Computed values

At the PBEsol level, beta1-divanadium hydride (+2% biaxial strain in the (001) plane) shows an average volume per atom of 9 Å³ per atom. At the PBE level, cubic Er6Mn22Al (Fm-3m, cubic) shows an average volume per atom of 15 Å³ per atom. According to GFN1-xTB (tight binding), zincblende Si0.5Ge0.5 (F-43m, cubic) has an average volume per atom of 23 Å³ per atom. According to PBEsol, monoclinic CaMgZn4As4 (P2/m, monoclinic) (+1.5% shear strain between [100] and [010]) (remark: without LO-TO splitting) has a maximum zone-center phonon frequency (no LO-TO splitting) of 232 cm^-1. According to PBEsol, tetragonal CdInTeSe (P4/mmm, tetragonal) has an average DOS within approximately ±0.2 eV of the Fermi level of 0.219 states/eV per atom and an average electron speed at the Fermi level of 11.66 10⁵ m/s. At the LDA level, monoclinic TaNbO5 (Pm, monoclinic) (+1% uniaxial strain along [001]) (remark: doubtful) shows a b of 3.804 angstrom, a mean nearest-neighbour (NN) spacing of 1.893 angstrom and a shortest bond length from O to its first coordination sphere of 1.838 angstrom. According to PBE, monoclinic Pd4Au3Ag (C2/m, monoclinic) (+1.5% biaxial strain in the (100) plane) has an average volume per atom of 17 Å³ per atom. At the r2SCAN level, orthorhombic Na2PbPBr (Cmmm, orthorhombic) shows a ΔEf of -0.6 eV atom⁻¹. According to RPBE+D3, trigonal GeSSe (P3m1, trigonal) has an average volume per atom of 22 Å³ per atom. At the PBE level, cubic C (carbon) (Fd-3m, cubic) (-3% uniaxial strain along [001], other dimensions held) shows a lowest zone-centre optic mode frequency (negative when imaginary) of 1326 cm^-1. At the PBE level, monoclinic AgCuAl2 (Cm, monoclinic) (+1.6% uniaxial strain along [001]) shows a lattice parameter a of 9.044 angstrom, a b of 2.979 angstrom, a lattice parameter c of 4.655 angstrom, a volumetric mass density of 6.061 g cm⁻³, a mean nearest-neighbour (NN) spacing of 2.655 angstrom and a shortest bond length from Ag to its first coordination sphere of 2.654 angstrom. At the PW91 level, Ba2SrIrO6 (Fm-3m) shows a calculated E_gap of 0.0 eV. According to PBE, cubic VFeCoGe (F-43m, cubic) (-0.75% uniaxial strain along [111]) has an average volume per atom of 12 Å³ per atom. When Cu (Fm-3m) is measured, the bulk modulus is 131 GPa. At the r2SCAN level, fcc copper shows a bulk elastic modulus of 164 GPa. At the PBEsol level, monoclinic FeCd13 (C2/m, monoclinic) (+1.5% uniaxial strain along [010]) shows an average DOS within approximately ±0.4 eV of the Fermi level of 0.398 states/eV per atom, a spin polarization around the Fermi energy of -21.93 %, a maximum spin magnetic moment on a single atom of 2.167 μB and a tension-positive uniaxial stress of 0.212 GPa. At the PBE+U level, NaMn2F6 (P321) shows a lattice parameter a of 9.273 angstrom and a lattice parameter c of 4.803 angstrom. In the lab, InSb (F-43m) shows a bulk modulus of 46.9 GPa. At the PBE level, zincblende indium(III) antimonide shows a bulk elastic modulus of 37 GPa. According to PET-OMAD-S (machine-learned potential), trigonal Ge5Si (P-3m1, trigonal) (-1% biaxial strain in the (0001) plane) has a strain-induced change in total energy of 2.275 meV per atom and a ⟨σ∥⟩ (tension positive) of -1.652 GPa. At the PBEsol level, trigonal LiSbTe2 (P-3m1, trigonal) shows a lowest zone-centre optic mode frequency (negative when imaginary) of 73.50 cm^-1. At the r2SCAN level, Li2AuGe (F-43m) shows an average DOS within approximately ±0.2 eV of the Fermi level of 0.248 states/eV per atom and an average electron speed at the Fermi level of 10.06 10⁵ m/s. At the HSE06 level, hexagonal AuScO2 (P63/mmc, hexagonal) (+3% biaxial strain in the (0001) plane) (remark: doubtful: the step to a band edge, which was taken from another method's bands, may not hold here) shows a calculated E_gap of 3.3 eV. According to PBEsol, rhombohedral AuBiSSe (R3m, rhombohedral) (at 3 GPa) has a calculated Eg (direct) of 1.454 eV. As measured, LiCrO2 (R-3m) has an ordered moment of 2.68 μB (for Cr, neutron diffraction). According to HSE06, monoclinic LiCrO2 (lithium chromite) (C2/m, monoclinic) has a maximum spin magnetic moment on a single atom of 2.818 μB. Experimentally, SbSBr (Pnma) has a = 8.178, b = 3.934, c = 9.7 Å (diffraction, on the paper's own axes). Experimentally, unstrained SbSBr (Pnma) has a density of 4.94 g/cm³ (298 K, X-ray). At the PBE+D3(BJ) level, SbSBr (Pnma) (+2.4% biaxial strain in the (100) plane) shows a lattice parameter a of 8.025 angstrom, a b of 4.027 angstrom, a lattice parameter c of 9.968 angstrom, a volumetric mass density of 4.819 g cm⁻³, a mean nearest-neighbour (NN) spacing of 2.659 angstrom and a shortest bond length from Sb to its first coordination sphere of 2.509 angstrom. At the PBEsol level, AgAlTe2 (I-42d) shows an electron effective mass of 0.10 mₑ. According to HSE03, trigonal Sc2Ge2Te5 (P-3m1, trigonal) has a calculated E_gap of 0.9 eV. According to SevenNet-l3i5 (machine-learned potential), SnS (Pnma) (-2% uniaxial strain along [001]) has a lowest zone-centre optic mode frequency (negative when imaginary) of 22.90 cm^-1. At the LDA level, rhombohedral InGaAl2O6 (R3, rhombohedral) (+1.6% biaxial strain in the (0001) plane, other dimensions held) shows an orientationally averaged effective hole mass (harmonic average) of 2.961 mₑ. At the HSEsol level, an isolated sheet of AlVSe2Te2 shows a maximum spin magnetic moment on a single atom of 1.345 μB. According to PET-OMat-S (machine-learned potential), rhombohedral La2FeScO6 (R-3, rhombohedral) (-3% uniaxial strain along [0001]) has an average volume per atom of 12 Å³ per atom. According to PBE, TiNi2Au (Fm-3m) has an average DOS within approximately ±0.2 eV of the Fermi level of 1.030 states/eV per atom and an average electron speed at the Fermi level of 3.104 10⁵ m/s. At the MACE-MPA-0 (machine-learned potential) level, an isolated sheet of SnS2 (tin(IV) sulfide) (+1% uniaxial strain along a shortest lattice vector) shows a strain-induced change in total energy of 0.774 meV per atom and a 2D uniaxial stress σ (positive in tension) of 0.616 N/m.